Simulation summary

## calcium diantimonide (P2_1/m, No. 11)
DFT-PBE results
density of states within about 0.2 eV of the Fermi level: 0.335 states/eV per atom

## chalcopyrite copper aluminum disulfide (I-42d, No. 122), (110) surface, 7.6 Å film
HSEsol results
computed band gap: 2.92 eV
measured: bulk CuAlS2 (I-42d): band gap 3.5 eV (optical absorption and thermoreflectance)

## AuAgSn2 (P-3m1, No. 164), (10-10) surface, 3.7 Å film
DFT (LDA) results
mean distance to the nearest neighbour: 2.686 Å
distance between the film's outermost nuclei: 1.746 Å
shortest distance between two atoms: 2.680 Å

## cubic antiperovskite Na3OCl, neutral Va_{Na}, 35-atom cell
DFT (r2SCAN) results
net spin moment of the cell: 1 μB
largest spin moment on one atom: 0.349 μB